DFT results

Within r2SCAN+D3(BJ), TiSn2S3Se3 [R3] (remark: without LO-TO splitting) is found to have a highest phonon wavenumber at q = 0 (without LO–TO splitting) of 338 cm-1.
Within r2SCAN, Sc2InYN4 [R3m] (remark: doubtful) is found to have a κph ∥ c at 300 K of 5.786 W m-1 K-1.
Zn2Ge2P2SbAs [P1] was studied in MACE-MPA-0+D3(BJ) (machine-learned potential), where its volume equals 22.3 Å^3/atom.
ordered Ba0.5Sr0.5F [R-3m] (+1.5% (0001) biaxial strain) was studied in HSE06 (remark: without LO-TO splitting), where its highest phonon wavenumber at q = 0 (without LO–TO splitting) equals 276 cm-1.
MgCdPt2In2 [P-4m2] was studied in r2SCAN, where its volume equals 21.4 Å^3/atom.
B2 MnRh was studied in r2SCAN (remark: without LO-TO splitting), where its highest phonon wavenumber at q = 0 (without LO–TO splitting) equals 233 cm-1.
Y2Cu2Te [P-6m2] was studied in HSE06 (remark: without LO-TO splitting), where its highest phonon wavenumber at q = 0 (without LO–TO splitting) equals 225 cm-1.
ScZrRuAu [P4mm] was studied in vdW-DF3-opt2, where its formation energy per atom equals -0.67 eV per atom.
GaTaO4 [C2/m] was studied in PBEsol, where its static dielectric constant ε0 equals 13.8.
SrSnN2 [I-42d] was studied in r2SCAN, where its electron effective mass m* equals 0.25 m0.
HfGa2Al [I4/mmm] was studied in PBEsol, where its directionally averaged resistivity–mean free path product equals 14.96 10⁻¹⁶ Ω m², its product of resistivity and electron mean free path in the ab plane equals 14.96 10⁻¹⁶ Ω m², its c-axis resistivity scaling figure of merit (ρ0λ) equals 14.96 10⁻¹⁶ Ω m², its polycrystalline Poisson's ratio ν (Hill average) equals 0.204, its isotropic aggregate VP equals 5.040 km s⁻¹ and its aggregate shear-wave velocity VS equals 3.074 km s⁻¹.
Within rSCAN, RbMg4Sb3 [P4/mmm] (under an applied pressure of 2 GPa) is found to have a calculated minimum direct energy gap of 1.220 eV.
Within MACE-MPA-0+D3(BJ) (machine-learned potential), Cs2TlVSe4 [I-42m] (under uniaxial strain of -0.75% in the [110] direction) is found to have a total energy per atom referenced to zero strain of 0.040 meV/atom and a uniaxial stress (tension positive) of -0.043 GPa.
Within PET-OMat-S (machine-learned potential), HfNi6Sn [P4/mmm] is found to have a formation energy per atom of -0.36 eV per atom.
CaCuMnGe2 [I-4m2] was studied in HSE06, where its volume equals 18.8 Å^3/atom.
Ag2InGaSe4 [I-42m] was studied in HISS, where its calculated band gap equals 1.19 eV. When AgGa0.5In0.5Se2 (alloy, I-42d) is measured, the band gap is 1.4 eV (optical transmission edge).
Within LAK, PdAl4Si [I4_1/amd] (remark: doubtful: it includes the strain energy of another functional's geometry) is found to have a formation energy per atom of -0.23 eV per atom.
Within HSE06+D3(BJ), Hf2SiPTe2 [P-4m2] is found to have a volume of 20.6 Å^3/atom.
BaCu3O4 [Cmmm] (+3% biaxial strain in the (010) plane, other dimensions held) was studied in BEEF-vdW, where its net magnetic moment μ equals 0.09 μB per atom.
Within PET-MAD-S 1.6 (machine-learned potential), cristobalite-type AlPO4 [I-4] (under uniaxial strain of +1.5% in the [100] direction) is found to have a total energy per atom referenced to zero strain of 0.687 meV/atom and a uniaxial stress (tension positive) of 0.922 GPa.
Within HISS, L12 MnNi3 [Pm-3m] (under uniaxial strain of -2% in the [001] direction) (remark: doubtful: the run may have ended in a false, metastable or unconverged electronic or spin state) is found to have a minimum optical phonon frequency ω_min at the Γ point (imaginary modes negative) of 209.2 cm-1.
Ge4SSeTe2 [R3m] (-1.5% (0001) biaxial strain) was studied in HSE06, where its calculated minimum direct energy gap equals 1.046 eV.
Within HSE06, SnGe8Pb3 [Pmm2] (under an applied pressure of 1 GPa) is found to have a calculated band gap of 0.00 eV.
Sn2Ge3S2Se3 [R3m] (under an applied pressure of 0.5 GPa) was studied in r2SCAN, where its minimum optical phonon frequency ω_min at the Γ point (imaginary modes negative) equals 35.33 cm-1.
Within HSEsol, half-Heusler HfRuSb is found to have a volume of 20.1 Å^3/atom.
Within LAK, PdAl2 [Fm-3m] (under biaxial strain of +3.6% in the (001) plane, other dimensions fixed) is found to have a DOS near EF (about ±0.2 eV) of 0.389 states/eV per atom, an average Fermi velocity of 10.75 10⁵ m/s, a total energy per atom referenced to zero strain of 31.03 meV/atom and an avg. in-plane stress (+ = tension) of 7.143 GPa.
Within DD-r2SCANH, Ba2CaZn3O3S3 [R3] is found to have a calculated minimum direct energy gap of 4.445 eV.
Within HSE06, Cs3Sc2AlSb3H3 [R3] (remark: doubtful) is found to have a hole effective mass (harmonic mean over directions) of 1.629 m0.
Within r2SCANh, Rb2PdO2 [Immm] is found to have a calculated band gap of 2.47 eV.
Within LDA, Ca2Mg3InZn4 [C222] (remark: doubtful) is found to have an alloy formation enthalpy from the I4/mmm parent compounds CaMg2Zn2 and CaIn2Zn2 of -20.05 meV/atom.
Within PBEsol, BaBTe3 [P1] (remark: doubtful) is found to have a ⟨ε∞⟩ of 8.606 and a mean long-wavelength refractive index of 2.933.
K2PdF6 [P-3m1] was studied in BLYP, where its formation energy per atom equals -2.20 eV per atom. Measurements on it find a formation enthalpy of -2040 kJ/mol (at 298 K, by solution calorimetry).